{"formula": "InAg3O2", "sg": "R-3m", "case": "at a pressure of 7.5 GPa", "xc": "r2SCAN+D4", "N(E) within ~0.2 eV of EF [states/eV per atom]": 0.169}
{"formula": "In3P2As", "sg": "P3m1", "xc": "PET-OMat-S (machine-learned potential)", "remark": "without LO-TO splitting", "maximum zone-center phonon frequency (no LO-TO splitting) [cm-1]": 307}
{"formula": "PtNiGe2", "sg": "Pmn21", "xc": "PBEsol", "maximum first-shell bond length around platinum [Å]": 2.887}
{"formula": "Zn3As2", "sg": "Pn-3m", "case": "at a pressure of 6 GPa", "xc": "LAK", "volume [Å³ per atom]": 19.5, "measured": "Zn3As2 (Pn-3m) at ambient pressure: volume = 19.61 Å³/atom (diffraction)"}
{"formula": "ScIn2GaO6", "sg": "R3", "case": "biaxially strained by -2% in the (0001) plane", "xc": "MACE-MPA-0 (machine-learned potential)", "volume [Å³ per atom]": 11.8}
{"formula": "ZrVC2", "sg": "R-3m", "xc": "LDA", "N(E) within ~0.2 eV of EF [states/eV per atom]": 0.437, "⟨vF⟩ [10⁵ m/s]": 4.044}
{"formula": "AlNbC2", "sg": "P63mc", "xc": "LDA", "remark": "doubtful: the gap is so narrow that the bands may be inverted", "CBM effective mass [m_0]": 0.35}
{"formula": "MoRu4", "sg": "P-6m2", "case": "biaxially strained by -2% in the (0001) plane", "xc": "PBEsol", "out-of-plane strain ε⊥ for the (0001) orientation [%]": 1.288}
{"formula": "ScAuAl", "sg": "F-43m", "xc": "r2SCAN", "remark": "without LO-TO splitting", "maximum zone-center phonon frequency (no LO-TO splitting) [cm-1]": 253}
{"formula": "Sc2GaAl3N6", "sg": "Cm", "case": "+1% uniaxial strain along [001]", "xc": "SevenNet-l3i5 (machine-learned potential)", "volume [Å³ per atom]": 12.1}
{"formula": "SnGeSeTe", "sg": "R3m", "xc": "r2SCAN+rVV10+SOC", "CBM effective mass [m_0]": 0.22}
{"formula": "TlGaSeTe", "sg": "P4mm", "xc": "PBEsol", "volume [Å³ per atom]": 25.1}
{"formula": "HfSiO4", "sg": "Ima2", "case": "uniaxially strained by -1% along [100]", "xc": "PBE", "CBM effective mass [m_0]": 0.81}
{"formula": "Li2AgF3", "sg": "C2/m", "xc": "BLYP", "remark": "doubtful: it relaxed to a cell whose proportions differ from the given one's by over 8%", "CBM effective mass [m_0]": 0.70}
{"formula": "ZrSnO4", "sg": "Pc", "xc": "HSE06@PBE", "calculated Eg [eV]": 4.47}
{"formula": "MoFeB", "sg": "P-62m", "xc": "MACE-MPA-0 (machine-learned potential)", "softest optical mode frequency at q = 0 (negative if unstable) [cm-1]": 134.8}
{"formula": "wurtzite HgTe", "case": "optimized starting from the Cmc2_1 phase", "xc": "PBE+D3", "calculated Eg [eV]": 0.00, "measured": "HgTe (zincblende, F-43m): band gap = 0.0 eV (298 K, zero-gap, direct)"}
{"formula": "ordered Sc0.6Al0.4N", "sg": "I4/mmm", "xc": "PBEsol", "mass per unit volume [g cm⁻³]": 4.211, "mean NN distance [Å]": 2.111, "unit-cell parameter a [Å]": 3.075, "lattice parameter c [Å]": 21.59, "average of the 6 shortest interatomic distances from the Al site [Å]": 2.153}
{"formula": "Zn6SSe3Te2", "sg": "P3m1", "case": "at a pressure of 3 GPa", "xc": "optB88-vdW", "volume [Å³ per atom]": 23.5}
{"formula": "CaF2-type CoSi2", "xc": "LDA", "remark": "without LO-TO splitting", "maximum zone-center phonon frequency (no LO-TO splitting) [cm-1]": 349}
{"formula": "rhombohedral Bi2Se3", "xc": "PET-OMat-S+D3(BJ) (machine-learned potential)", "softest optical mode frequency at q = 0 (negative if unstable) [cm-1]": 41.37}
{"formula": "ScVSe2Te2", "sg": "P-6m2", "case": "+2% biaxial strain in the (0001) plane, other dimensions held", "xc": "PBE+D3(BJ)", "mean NN distance [Å]": 2.721, "minimum distance from Sc to its nearest neighbors [Å]": 2.901, "maximum first-shell bond length around scandium [Å]": 2.901}
{"formula": "ZrMoN2", "sg": "P-6m2", "xc": "PBE", "volume [Å³ per atom]": 11.3}
{"formula": "TaNbP2", "sg": "C2/m", "xc": "PBE", "average of the 6 shortest interatomic distances from the P site [Å]": 2.586}